With WC, we obtain for titanium-site niobium in δ′-Ti<sub>2</sub>N (12.5% Nb) an average DOS within approximately ±0.4 eV of the Fermi level of 0.531 states/eV per atom.
Calculations on Na<sub>5</sub>GaGe<sub>2</sub> (P2<sub>1</sub>/m) with DFT-PBEsol yield an average DOS within approximately ±0.4 eV of the Fermi level of 0.178 states/eV per atom.
With AM05, we obtain for In3Sn4 (I4/mmm) an average DOS within approximately ±0.4 eV of the Fermi level of 0.491 states/eV per atom.
Calculations on a neutral Ga vacancy (site 2 of 2) in CaGa4 (P-1) (25-atom cell, Ga-rich) with PET-OMAD-S (machine-learned potential) yield an E<sub>form</sub> of 0.60 eV.
With hybrid DFT (HSE06), we obtain for aluminum-site gallium (site 1 of 4) in In<sub>2</sub>Al<sub>4</sub>As<sub>3</sub>Sb<sub>3</sub> (Cm) (12.5% Ga) an a-axis length of 22.25 Å, a length of lattice vector b of 4.281 Å, a c-axis length of 7.424 Å, a mean dopant-site bond length (CN = 4) of 2.575 Å and a volume change per atom of -0.023 %.
In experiments on PdS2 (Pbca), the band gap is 0.7 eV. Calculations on PdS<sub>2</sub> (Pnnm) with DFT (r2SCAN) yield a calculated E<sub>gap</sub> of 0.00 eV.
Calculations on BaCa3O4 (Pm-3m) with DFT (LDA) yield a G<sub>VRH</sub> of 63.73 GPa, a Young's modulus (Voigt–Reuss–Hill average) of 160.2 GPa, a Voigt-Reuss-Hill Poisson ratio ν<sub>VRH</sub> of 0.257, a longitudinal sound speed in the polycrystalline material of 6.671 km s⁻¹, an aggregate shear-wave velocity V<sub>S</sub> of 3.814 km s⁻¹ and a θ<sub>D</sub>^el of 509.0 K.
With hybrid DFT (HSE06), we obtain for a slab cut parallel to the (001) plane of CoNi<sub>2</sub>Al<sub>2</sub> (about 7 Å thick (on the ordered crystal's own axes), with Ag for the outermost Ni) a net spin moment of 0.11 μB per atom.
Calculations on Cl substituting for Se in Sc4BiTe2Se (P2/m) (1 in 4) with hybrid DFT (HSE06) yield a substitution energy E<sub>sub</sub> of 1.35 eV.
With MACE-MPA-0 (machine-learned potential), we obtain for aluminum-site cadmium (next to 6 Al, 3 Co, 4 Rh and 1 Ru) in RuRh<sub>2</sub>Co<sub>2</sub>Al<sub>5</sub> (Cm) (1 in 15) a substitution energy E<sub>sub</sub> of 2.49 eV.
With DFT (r2SCAN), we obtain for a neutral native zinc interstitial in La<sub>2</sub>Ru<sub>2</sub>Zn (C2/m) (30-atom cell) a largest atomic shift in the host crystal of 1.132 Å.
With r²SCAN+rVV10, we obtain for MnFe<sub>2</sub>Pd<sub>3</sub>Ni<sub>3</sub> (R32) (remark: doubtful: it includes the strain energy of another functional's geometry) a FePdNi–MnPdNi mixing energy (P-6m2 endmembers as reference) of -8.411 meV/atom.
With DFT-PBEsol, we obtain for a (010)-oriented Ag<sub>2</sub>AsSe<sub>3</sub> surface (Imm2) (18.0 Å film) an E<sub>surf</sub> of 0.25 J/m2.
Calculations on the (11-20) surface of HgIn4As4Se (R3m) (8.6 Å film) with hybrid DFT (HSE06) (remark: doubtful: it includes the strain energy of another functional's geometry) yield an E<sub>surf</sub> of 0.44 J/m2.
Calculations on Co<sub>2</sub>ZrSi<sub>2</sub> (I4/mmm) with DFT (r2SCAN) yield a K<sub>0</sub> of 199 GPa.
Calculations on Ta5WCN5 (Pm) with MGGAC yield an average DOS within approximately ±0.4 eV of the Fermi level of 0.135 states/eV per atom.
With PET-OMat-S (machine-learned potential), we obtain for CrMo<sub>2</sub>CN<sub>2</sub> (P-6m2) (remark: without LO-TO splitting) a highest Γ-point phonon frequency of 642 1/cm.
With DFT (r2SCAN), we obtain for a neutral vacant copper site in SrMgCu<sub>2</sub> (P6<sub>3</sub>/mmc) (32-atom cell) an average DOS within approximately ±0.4 eV of the Fermi level of 0.469 states/eV per atom.
Calculations on IrRu3O8 (R-3) with MACE-MPA-0 (machine-learned potential) yield a formation energy of -1.01 eV/atom.
With SOGGA11, we obtain for Sc3Hf2ZrN6 (C2/m) an average DOS within approximately ±0.4 eV of the Fermi level of 0.228 states/eV per atom.
With DFT (LDA), we obtain for a neutral native ruthenium interstitial in RuNiAl<sub>12</sub> (Amm2) (28-atom cell, from the pure elements) (remark: doubtful: it includes the strain energy of another functional's geometry) an E<sub>form</sub> of -0.57 eV.
Calculations on gold-site indium in Sr<sub>3</sub>Au<sub>2</sub> (R-3) (1 in 12) with PET-MAD-S 1.6 (machine-learned potential) yield a substitution energy E<sub>sub</sub> of 0.77 eV.
Calculations on Cd3Zn3Se5Te (Cm) with hybrid DFT (HSE06) yield a calculated E<sub>gap</sub> of 1.67 eV.
With BEEF-vdW, we obtain for a neutral vacant gallium site (site 1 of 3) in Ca<sub>2</sub>Au<sub>3</sub>Ga<sub>4</sub>Al (P-4m2) (30-atom cell, from the pure elements) (remark: doubtful: it includes the strain energy of another functional's geometry) an E<sub>form</sub> of 0.52 eV.